[r²SCAN-D4//ωB97X-D3(BJ)] the gas-phase dissociative ionization e⁻ + MnF2 → MnF⁺ + F + 2 e⁻ (remark: not checked against measurements): thermodynamic threshold energy at 0 K = 13.67 eV
[r²SCAN with semicore states] amorphous In-Ga-Zn oxide (In:Ga:Zn = 3:1:2), O atom (bonded to 3 In and 1 Zn at 1.94 to 2.26 Å), defect-free, quenched sample 7 (remark: such values missed their lab check; a learned potential made the glass): ¹⁷O NMR quadrupolar coupling parameter C_Q = -2.27 MHz
[harmonic transition-state theory on optB88-vdW//rev-vdW-DF2] dissociation of adsorbed Ti(CH3) into Ti(CH2)* and H* on Al-terminated Al3Ti(110) (remark: the same calculation in rev-vdW-DF2 missed its lab check on barriers; the program warned about an electronic state; the barrier may be too low, as DFT didn't follow the whole path): common logarithm of the rate constant of the back reaction in s⁻¹ per site, at 300 °C and unit coverages = 7.8
[rev-vdW-DF2] α-quartz SiO2(0001) with 9.7 geminal silanols per nm², ordered monolayer of the aminosilane C16H21NSi (O-H* + R-SiMe2(NMe2) → O-SiMe2R* + HNMe2, R = biphenyl-4-yl), 3.25 molecules per nm², 2 per cell (remark: this kind of calculation missed its lab check; such tilts were far too large): average tail tilt angle from the surface normal = 38 degrees
[r²SCAN] amorphous Ga-Zn oxide (Ga:Zn = 1:2), O atom (bonded to 1 Ga and 3 Zn; 3.72 Å from the defect) at interstitial H (charge -1; as H on metal; nearest metals Zn at 1.6 Å, Zn at 1.7 Å, Zn at 2.9 Å, Ga at 3.0 Å and Zn at 3.2 Å) (remark: not checked against measurements; a learned potential made the glass; usually not the lowest form at this charge; without the cell's charged background, about 0.2 eV higher per unit of positive charge; with the core hole its sign may differ): O 1s binding energy shift in the initial-state approximation, relative to the O mean in the pristine film = -0.16 eV, initial-state contribution to the O 1s binding energy shift, referenced to the same atom with no defect present = 0.16 eV
[r²SCAN+rVV10] Ir(111), with a quarter layer of O in fcc hollows (2×2), reaction Pt(MeCp)Me3 → C9H15Pt* + H* (dissociative adsorption), surface supercell of 1.02 nm² (remark: this method missed its lab check on barriers): activation energy with respect to the adsorbed reactant = 1.01 eV, ETS − E(separated reactants) = -0.44 eV, reverse barrier = 0.42 eV, overall energy barrier (largest rise from any state to a later one) = 1.01 eV
[r²SCAN+rVV10] HfO2(-111) (monoclinic, hydroxylated, terminal OH 2.3/nm², bridging OH 2.3/nm²), band of the umbrella of CH3 bonded to O (3 modes per cell) at the reacting site after the step O-H* + Hf(OMe)4 → O-Hf(OMe)3* + MeOH, simulation cell of 1.3 nm² (remark: such values missed their lab check in r2SCAN+rVV10; the product may have lower forms): ω_harm (intensity-weighted mean) = 1458 cm-1, harmonic wavenumber after deuteration (H → D) = 1099 cm-1
[LAK on r²SCAN geometries] InGaZnO4 in the amorphous phase, O atom (bonded to 1 In, 2 Ga and 2 Zn at 1.95 to 2.52 Å), pristine structure from quench run 6 (remark: such values missed their lab check; a learned potential made the glass): ¹⁷O NMR quadrupolar coupling parameter C_Q = 1.37 MHz
[harmonic transition-state theory on r²SCAN+rVV10//rev-vdW-DF2] WCl6* + SiCl3* -> WCl5* + SiCl4* on Si-terminated tetragonal WSi2 (112) (remark: the same calculation in rev-vdW-DF2 missed its lab check on barriers; a lower path, on which other bonds change too, may exist; a much lower path may exist; DFT didn't follow the whole path; further bonds break past the saddle): log10 of the forward reaction rate per site in s⁻¹ at unit coverages and 200 °C = -17.9, log10 of the forward reaction rate per site in s⁻¹ at unit coverages and 300 °C = -12.7, log10 of the forward reaction rate per site in s⁻¹ at unit coverages and 400 °C = -9.0, common logarithm of the rate constant of the back reaction in s⁻¹ per site, at 300 °C and unit coverages = -12.1
[r²SCAN+rVV10] perovskite SrTiO3 with 1 Ti for Sr and 1 Sr vacancy in 4 formula units, lowest arrangement found, stress-free (remark: not checked against measurements): energy relative to 0.5 perovskite SrTiO3 + 0.75 rutile TiO2 = 467.8 meV per formula unit
[HISS] a-In-Ga-Zn-O (In:Ga:Zn = 2:2:1) containing an Cl_i defect, averaged over sites, Fermi level at EC, chemical potential from ½Cl2 (remark: a learned potential made the glass; not checked against measurements): formation energy at charge -1 = -1.17 eV
[rev-vdW-DF2] Mo(cyclo[CCHCHCHCHCH])(C6H6)/Mo(111): shortest bond between an Mo atom of the adsorbate and an Mo atom of the surface = 2.60 angstrom, closest C(ads)–Mo(surf) contact = 2.24 angstrom, closest H(ads)–Mo(surf) contact = 2.08 angstrom, longest carbon-carbon bond length in the adsorbate = 1.48 angstrom, d_max(Mo-C) within the adsorbate = 2.49 angstrom
[harmonic transition-state theory on r²SCAN+rVV10//rev-vdW-DF2] reaction Ru(CH2CHCHCH2)(PhEt)* + O* → Ru(PhEt)* + CH2CHCHCH2O* on Ru(10-15), PhEt: ethylbenzene (remark: the same calculation in rev-vdW-DF2 missed its lab check on barriers; only an estimate, as no saddle converged): log10 of the forward reaction rate per site in s⁻¹ at unit coverages and 200 °C = 0.9, log10 of the forward reaction rate per site in s⁻¹ at unit coverages and 300 °C = 2.9, log10 of the forward reaction rate per site in s⁻¹ at unit coverages and 400 °C = 4.3, common logarithm of the rate constant of the back reaction in s⁻¹ per site, at 300 °C and unit coverages = -2.9
[rev-vdW-DF2] elementary step AlH2(N(CH3)3)* → AlH2* + N(CH3)3* over the Al/Sc-terminated Al3Sc(111) slab: Al-N bond length in the transition state (breaking bond) = 3.46 angstrom, imaginary frequency of the transition state (magnitude, rigid slab) = 50 cm-1, transition-state net Bader charge of the adsorbate = -0.26 e, change in forward activation energy on including zero-point energy = -0.07 eV
[RPBE//rev-vdW-DF2] NH2-covered Si/Ti-terminated C54-TiSi2(131) (a < b < c setting), A = 1.11 nm² (remark: not checked against measurements; the surface itself rearranges): mean formation energy per adsorbate at 11.8 per nm², against NH3(g) and H2(g) = 0.08 eV
[ωB97X-D3(BJ)] gas-phase reaction Hf(MeCp)2(CH3)2 + Si(NH2)4 → Hf(NHSi(NH2)3)(MeCp)(CH3)2 + MeCpH, second reactant: a molecular model of an amino group; surface modeled: silicon nitride; MeCpH: 1-methylcyclopentadiene: length of the reacting H–N bond in the second reactant = 1.01 angstrom, Mayer bond order in reactant 2 of the H–N bond involved in the reaction = 0.95
[HSE06-D3(BJ)//r²SCAN+rVV10] H-terminated 4H-SiC(0001) (one H per surface Si atom), reaction Si-H* + Hf(NMe2)4 → Si-NMe2* + HfH(NMe2)3 (Hf(NMe2)4 = tetrakis(dimethylamido)hafnium), supercell area of 0.98 nm² (remark: not checked against measurements; on the hexagonally stacked one of this polytype's two terraces; the gaseous product is hardly bound there): reaction energy to the adsorbed products, relative to the separated reactants = 0.87 eV
[PBEsol] single Ru atom adsorbed on a pseudomorphic Ir bilayer on Rh(111) (remark: functionals disagree on its spin; the added element's arrangement is assumed): d(ad–Ir), shortest, most stable site = 2.42 angstrom, vertical adatom height in the most favourable adsorption site, referenced to the clean surface's outermost atom = 1.85 angstrom, net atomic charge from Bader analysis at the most stable site = 0.25 e, size of the adatom's Hirshfeld spin moment at its lowest-energy binding site = 1.26 μ_B, ΔE_hcp-fcc = -0.108 eV
[r²SCAN+rVV10] TiN(111), with a full layer of O in the places of the next N, and H on one O in three, reaction OH* + AcOH → OAc* + H2O (AcOH = acetic acid), 0.93 nm² cell: length of the new Ti-O bond in the product = 2.18 angstrom
[r²SCAN+rVV10] hydroxylated (010) surface of β-Ga2O3 with terminal and bridging OH densities of 5.8 and 5.8 nm⁻², respectively, reaction O-H* + AlMe2(OiPr) → O-AlMe(OiPr)* + CH4 (first ligand exchange), surface supercell of 1.37 nm² (remark: not checked against measurements): pre-reaction adsorption energy, negative when bound = -2.22 eV, reaction energy from separated reactants to separated products = -3.65 eV, reaction energy for the lowest-energy site found, between separated reactants and separated products = -3.94 eV, reaction energy from separated reactants to adsorbed products, before desorption = -3.78 eV, desorption energy of the gaseous product = 0.13 eV
[B2GP-PLYP-D3(BJ)//ωB97X-D3(BJ)] gaseous RuCl, name: ruthenium monochloride (remark: not checked against measurements; includes a large, rough spin-orbit shift; not a one-electron transition, so may not be a spectrum's first strong band): EA_v = 1.34 eV, anion vertical electron detachment energy (VEDE) = 1.46 eV
[PBEsol] Al-substituted Pbca ZrO2 (antipolar orthorhombic), Al/(all cations) = 6.25%, compensating O vacancy site fraction = 1.56%, epitaxial constraint: polar phase (111), biaxial strain -1%, orientation of lowest energy for this phase, 1 SQS, Zr30Al2O63 (remark: not checked against measurements; the polar phase is strongly distorted): total energy difference with respect to the Pca2_1 ferroelectric film = 1.4 meV per formula unit
[PBE0-D3(BJ)] gas-phase reaction V(iBu)Cl3 → VCl3 + iBu: initial-state V-C bond length for the ligand that is lost = 1.971 angstrom, total Wiberg-Mayer bond order to the leaving ligand = 0.89, compliance-based force constant of the bond that breaks = 218 N/m, q_Bader(LG), reactant (LG = leaving group) = -0.14 e, ΔE_elec for dissociation into unrelaxed fragments = 224 kJ/mol
[ωB97M(2)//PBE0-D3(BJ)] the gas-phase reaction IrBr → Ir + Br (remark: not checked against measurements; spin-orbit coupling is treated only roughly): bond dissociation enthalpy at 298 K = 297.9 kJ/mol
[r²SCAN-D4/SMD//B3LYP-D4] aqueous cleavage of the B-N bond of B(OH)2-NHB(NH2)2 (a cluster model of boron nitride) by water (helped by H3PO4), 3 additional explicit H₂O, etchant at 1 mol L⁻¹, associative reaction path (remark: this method missed its lab check; in ωB97M-V/SMD it lies below a neighboring minimum, so is no barrier from that side): ΔG of TS2 vs. separated reactants (H transfer, 25 °C) = 8.1 kJ/mol
[r²SCAN] ZrHfO4 [Pc, No. 7], oxygen-hydrogen pair (O(i)–H(i)), polar orthorhombic phase, alternating Hf/Zr (001) layers, charge state -1, O site coordinated by 2 Hf (2.04–2.14 Å) and 1 Zr (2.17 Å) (remark: such values missed their lab check): initial-state O 1s core-level shift ΔEB with respect to the perfect crystal for the atom at 3.5 Å from the defect centre = -0.15 eV, initial-state O 1s core-level shift ΔEB with respect to the perfect crystal for the atom at 3.6 Å from the defect centre = -0.16 eV, initial-state O 1s core-level shift ΔEB with respect to the perfect crystal for the atom at 3.7 Å from the defect centre = -0.20 eV, initial-state O 1s core-level shift ΔEB with respect to the perfect crystal for the atom at 3.9 Å from the defect centre = -0.32 eV, initial-state O 1s core-level shift ΔEB with respect to the perfect crystal for the atom at 4.4 Å from the defect centre = -0.30 eV, initial-state O 1s core-level shift ΔEB with respect to the perfect crystal for the atom at 4.7 Å from the defect centre = -0.29 eV
[LAK on r²SCAN geometries] SiGe (F-43m) with 6.25% of the Ge atoms replaced by N (1.5×10²¹ cm⁻³), ordered alloy, periodic dopants (q = 0, site sym. 3m), undoped r2SCAN cell, w/o SOC (remark: not checked against measurements; another form is close in energy, and other methods may prefer it): N contribution to the conduction band minimum = 6.3 %, Ec(minority spin) − Ec(majority spin) = -0.208 eV
[optB88-vdW//rev-vdW-DF2 in VASP] B2 IrAl [Pm-3m]: heat of formation = -0.95 eV atom⁻¹ [experimental value: formation enthalpy = -185.5 kJ/mol (powder, direct synthesis calorimetry)]
[transition-state theory on r²SCAN+rVV10] NH2/NH-terminated amorphous Si3N4 (4.3 NH2/nm², 4.3 NH/nm²), Mo(CO)6 adsorbed on a full inhibitor layer of benzotriazole (bound by benzotriazole + NH2* → C6H4N3* + NH3; 3.4 per nm²), supercell area of 1.16 nm² (remark: not checked against measurements; one patch of a glass that a learned potential made; the slab has a lower form; with estimated vibrations): molecular desorption activation energy from the local Arrhenius slope at 250 °C = 0.53 eV, log₁₀ of the Arrhenius prefactor for desorption of the intact molecule, in s⁻¹, at 250 °C = 16.4, log10 of the first-order rate constant for molecular desorption in s⁻¹ at 150 °C = 10.1, log10 of the first-order rate constant for molecular desorption in s⁻¹ at 250 °C = 11.3, log10 of the first-order rate constant for molecular desorption in s⁻¹ at 350 °C = 12.1
[r²SCAN+rVV10] hydroxylated α-Al2O3(0001), with 15.3 bridging OH per nm², loss peak (mostly the O-H stretch of hydrogen-bonded OH bonded to two Al and Hf; the higher in wavenumber of 2 such) in the infrared difference spectrum (after less before, reacting groups only, field normal to the surface, 20 cm-1 line width) of the step O-H* + O-HfCl3* → (O)2HfCl2* + HCl (earlier: HfCl4 binds at O-H and loses Cl as HCl), 1.4 nm² cell (remark: not checked against measurements; the product may have lower forms): integrated IR intensity of a single line as high as the loss peak, per cell = 5.1 km/mol
[PBEsol (partly with r²SCAN force constants) + T-matrix and Boltzmann transport] bixbyite In2O3 [Ia-3, No. 206], gold substitutional on indium (Au(In)), S6 site of the In sublattice, net charge +2, 1x10^20 defects per cm^3, ignoring scattering by free electrons and holes (remark: the same calculation in r2SCAN missed its lab check on dopants that give free carriers): mean rate of pure mass-difference scattering of phonons by defects at 0.5 THz = 0.0090 ns⁻¹, mean rate of pure mass-difference scattering of phonons by defects at 1 THz = 0.17 ns⁻¹, mean rate of pure mass-difference scattering of phonons by defects at 1.5 THz = 1.2 ns⁻¹, mean rate of pure mass-difference scattering of phonons by defects at 2 THz = 7.2 ns⁻¹, mean rate of pure mass-difference scattering of phonons by defects at 3 THz = 30 ns⁻¹, mean rate of pure mass-difference scattering of phonons by defects at 4 THz = 27 ns⁻¹
[r²SCAN+rVV10] Cu(111)/double-layer graphene coincidence interface containing S, one solute atom in 0.66 nm², cells matched 12:13 at the surfaces, in-plane twist 16.1°, graphene strains -1.5% and -1.5% (remark: not checked against measurements; an idealized interface, with no sites tried inside the graphene): solute segregation energy to the free Cu fracture surface relative to a substitutional site in bulk Cu (negative if bound) = -2.18 eV